Calculated properties

DFT (PBEsol) gives Li6PBi in P-6m2 (-0.75% biaxial strain in the (0001) plane) a volume of 18 Å³/atom.

DFT (r2SCAN) predicts that ideal β-cristobalite GeO2 in No. 227 has a volume of 21 Å³/atom. In the lab, GeO2 (P42/mnm) shows a volume of 9.22 Å³/atom (diffraction).

rigid-ion Morse (force field) predicts that MnZrO3 in R3c (-3% biaxial strain in the (0001) plane) has a volume of 12 Å³/atom.

MACE-MPA-0 (machine-learned potential) predicts that Al3In5O12 in No. 1 has a volume of 11 Å³/atom.

PET-OMat-S (machine-learned potential) predicts that CuIn2PS2 in No. 119 (external pressure of 1.5 GPa) has a volume of 23 Å³/atom.

revPBE+D3(BJ) gives Sn2CSi5 in No. 35 (-1.5% strain applied along the [010] axis) a volume of 20 Å³/atom.

DFT (PBEsol) predicts that smithsonite (ZnCO3) in R-3c (at 5 GPa) has a volume of 9 Å³/atom. Experimentally, ZnCO3 (R-3c) at ambient pressure has a volume of 9.39 Å³/atom (diffraction).

DFT (PBEsol) predicts that PtNi4 in No. 12 (treated as non-magnetic) has a volume of 11 Å³/atom.

DFT (LDA) gives Si2CGe in No. 187 (external pressure of 1 GPa) (remark: doubtful: it relaxed to a cell whose proportions differ from the given one's by over 8%) a volume of 18 Å³/atom.

DFT (PBE) predicts that HfZrGe2O8 in No. 12 has a volume of 11 Å³/atom.

DFT (PBEsol) predicts that SnSi2CGe2 in No. 156 has a volume of 19 Å³/atom.

optB88-vdW predicts that WTiO4 in No. 65 (external pressure of 2 GPa) has a volume of 11 Å³/atom.

DFT (PBE) gives HfAlC2 in No. 166 a volume of 11 Å³/atom.

DFT (LDA) predicts that CaSeS in No. 9 has a volume of 22 Å³/atom.

PET-MAD-S 1.6 (machine-learned potential) gives Hf5CN4 in No. 166 a volume of 12 Å³/atom.

DFT (PBE) gives Ta3Co5Si2 in No. 127 a volume of 13 Å³/atom.

MACE-MPA-0 (machine-learned potential) gives RbInSe in No. 63 a volume of 33 Å³/atom.

DFT (r2SCAN) predicts that InScAl2N4 in No. 156 ((10-10) plane strained biaxially by +1%) has a volume of 13 Å³/atom.

PET-OMat-S (machine-learned potential) predicts that Ni4SiGe3 in No. 6 (+2% strain applied along the [001] axis) has a volume of 13 Å³/atom.

DFT (LDA) gives SnGe in No. 164 a volume of 28 Å³/atom.

PBE+D3(BJ) predicts that InGaPAs in No. 160 ((0001) plane strained biaxially by +2.4%) has a volume of 26 Å³/atom.

rigid-ion Morse (force field) gives Ba2ZrTiO6 in No. 225 (+0.5% strain applied along the [110] axis) a volume of 14 Å³/atom.

MACE-MPA-0+D3(BJ) (machine-learned potential) gives GaAl2As3 in No. 156 a volume of 23 Å³/atom.

PBE+D3(BJ)-ATM predicts that BaSrHf2O6 in No. 123 (+1% strain applied along the [010] axis) has a volume of 14 Å³/atom.